{"compound": "Al2NP", "space_group": "P-4m2", "method": "PBE", "formation enthalpy [eV per atom]": -0.71}
{"compound": "ordered Zr0.5Ti4.5Ge3", "space_group": "#38", "method": "r²SCAN", "average volume per atom [Å^3/atom]": 16.4}
{"compound": "ordered Mg0.75Zn0.25O", "space_group": "#65", "method": "PBE", "theoretical direct gap E_g,dir [eV]": 3.202}
{"compound": "Cd2Zn2Se3Te", "space_group": "#8", "system": "(001) biaxial strain, ε = -1.5%", "method": "Stillinger-Weber (force field)", "total energy per atom referenced to zero strain [meV atom⁻¹]": 4.131, "direction-averaged in-plane stress σ_ip (positive for tension) [GPa]": -1.693}
{"compound": "ReMn2Cu3Al6", "space_group": "#12", "system": "uniaxial strain ∥ [001]: +1.5%", "method": "PBE", "cell parameter a [Å]": 12.21, "b-axis length [Å]": 4.081, "c-axis length [Å]": 7.729, "density [g/cm³]": 6.596, "mean distance to the closest neighbouring atom [Å]": 2.585, "d_min(Mn–first shell) [Å]": 2.573}
{"compound": "Cd2FeNiO5", "space_group": "#46", "method": "PBE+U", "average volume per atom [Å^3/atom]": 12.4}
{"compound": "ordered InSe0.75S0.25", "space_group": "#164", "system": "17% unlike-species pairs, P-3m1 ordering", "method": "r²SCAN", "orientationally averaged effective hole mass (harmonic average) [m₀]": 0.257}
{"compound": "In2BAlN4", "space_group": "#82", "system": "(001) biaxial strain, ε = +2%", "method": "PBEsol+D3", "average volume per atom [Å^3/atom]": 11.3}
{"compound": "BaFe2S4", "space_group": "#87", "system": "uniaxial strain ∥ [001]: -1.5%", "method": "AM05", "remark": "doubtful: the average over energy may be far from the value at the Fermi level itself, and can even change the other way", "mean density of states in a window of roughly ±0.2 eV centred on E_F [states/eV per atom]": 0.677}
{"compound": "MnMg2S3", "space_group": "#119", "method": "MACE-MPA-0 (machine-learned potential)", "K_0 [GPa]": 53}
{"compound": "ordered PbS0.75Se0.25", "space_group": "#166", "system": "uniaxial strain ∥ [0001]: -2.4%", "method": "PBE", "mean transverse strain ε_trans [%]": 0.815}
{"compound": "copper monoxide", "space_group": "#131", "system": "(100) biaxial strain, ε = +1.5%", "method": "PBE", "theoretical energy gap [eV]": 0.00}
{"compound": "MoReTe4", "space_group": "#187", "system": "at 6 gigapascals", "method": "LDA", "mean density of states in a window of roughly ±0.2 eV centred on E_F [states/eV per atom]": 0.586}
{"compound": "Sr3HfRuO7", "space_group": "#107", "system": "(001) biaxial strain, ε = -0.8%", "method": "PBE", "cell parameter a [Å]": 4.020, "c-axis length [Å]": 20.92, "density [g/cm³]": 6.431, "mean distance to the closest neighbouring atom [Å]": 2.157, "d_min(Sr–first shell) [Å]": 2.426, "longest Sr bond length in the first coordination shell [Å]": 2.921}
{"compound": "TaPtS4", "space_group": "#10", "method": "LDA", "mean density of states in a window of roughly ±0.2 eV centred on E_F [states/eV per atom]": 0.549}
{"compound": "SnGe2O6", "space_group": "#5", "system": "+2.4% (001) biaxial strain, out-of-plane dimension fixed", "method": "PET-OMat-S (machine-learned potential)", "total energy per atom referenced to zero strain [meV atom⁻¹]": 3.373, "direction-averaged in-plane stress σ_ip (positive for tension) [GPa]": 1.387}
{"compound": "Ga2CS", "space_group": "#156", "system": "(0001) biaxial strain, ε = +2%", "method": "PBE", "remark": "doubtful", "cell parameter a [Å]": 3.607, "mean distance to the closest neighbouring atom [Å]": 2.123, "d_min(S–first shell) [Å]": 2.394, "longest S bond length in the first coordination shell [Å]": 2.394}
{"compound": "BaCaTi2O6", "space_group": "Pmm2", "method": "MACE-MPA-0+D3(BJ) (machine-learned potential)", "average volume per atom [Å^3/atom]": 12.4}
{"compound": "lanthanum pyrosilicate", "space_group": "#227", "method": "MACE-MPA-0+D3(BJ) (machine-learned potential)", "lowest optical-branch frequency at the BZ center (negative for an imaginary mode) [cm^-1]": 53.51}
{"compound": "B2 nickel monoaluminide", "system": "constrained to the IrAl lattice", "measured": "unstrained NiAl (B2, Pm-3m): shear modulus = 71.5 GPa (298 K), C11 = 212 GPa (single crystal, 298 K); unstrained NiAl (Pm-3m): Young's modulus = 188 GPa", "method": "PBE", "mean density of states in a window of roughly ±0.2 eV centred on E_F [states/eV per atom]": 0.484, "mean Fermi velocity ⟨v_F⟩ [10⁵ m/s]": 6.729, "max. atomic spin moment m_s [Bohr magnetons]": 0.000, "modulus of rigidity (Hill average) [GPa]": 46.38, "E_VRH [GPa]": 118.4, "elastic constant C11 [GPa]": 117.7}
{"compound": "PbAl2ZrO6", "space_group": "#121", "system": "at 20 gigapascals", "method": "HSE06@PBE", "theoretical energy gap [eV]": 2.82}
{"compound": "ordered Ge0.5Si0.5O2", "space_group": "#141", "method": "PBEsol", "effective mass of electrons [m₀]": 0.27}
{"compound": "Cs2Pb2Cl3I3", "space_group": "#25", "method": "PBE", "orientationally averaged effective hole mass (harmonic average) [m₀]": 0.262}
{"compound": "ordered MoSe0.5Te1.5", "space_group": "#156", "system": "uniaxial strain ∥ [11-20]: -1%", "method": "PBE+D3(BJ)", "total energy per atom referenced to zero strain [meV atom⁻¹]": 1.041, "applied uniaxial stress (σ > 0 for tension) [GPa]": -1.454}
{"compound": "AuCu3Sn4", "space_group": "Pmma", "system": "+2% biaxial strain in the (001) plane", "method": "PET-MAD-S 1.6 (machine-learned potential)", "average volume per atom [Å^3/atom]": 20.2}
{"compound": "Cd3SeTe2", "space_group": "#44", "method": "r²SCAN", "effective mass of electrons [m₀]": 0.09}
{"compound": "NaCoZr2F11", "space_group": "C2/m", "system": "-2% uniaxial strain along [010]", "method": "PBEsol", "remark": "doubtful", "total energy per atom referenced to zero strain [meV atom⁻¹]": 2.482}
{"compound": "NaYF4", "space_group": "R-3m", "measured": "NaYF4 (β, fluorite structure, Fm-3m): density = 3.87 g/cm³ (298 K)", "method": "LDA", "density [g/cm³]": 4.059, "mean distance to the closest neighbouring atom [Å]": 2.210, "cell parameter a [Å]": 3.822, "c-axis length [Å]": 18.23, "average distance from the Y site to its 8 nearest neighbors [Å]": 2.230}
{"compound": "zincblende scandium(III) nitride", "measured": "ScN (cubic, Fm-3m): density = 4.21 g/cm³ (theoretical (fully dense) density)", "method": "PBE", "density [g/cm³]": 3.356, "mean distance to the closest neighbouring atom [Å]": 2.116, "cell parameter a [Å]": 4.887, "average distance from the Sc site to its 4 nearest neighbors [Å]": 2.116}
{"compound": "AuSbSSe", "space_group": "#160", "method": "optB88-vdW", "mean density of states in a window of roughly ±0.2 eV centred on E_F [states/eV per atom]": 0.712, "mean Fermi velocity ⟨v_F⟩ [10⁵ m/s]": 4.066}
{"compound": "spinel magnesium gallium oxide", "system": "(001) biaxial strain, ε = +2%", "method": "HSE06@PBE", "theoretical energy gap [eV]": 4.51}
{"compound": "CdSn3O4", "space_group": "P4mm", "method": "rVV10", "average volume per atom [Å^3/atom]": 18.6}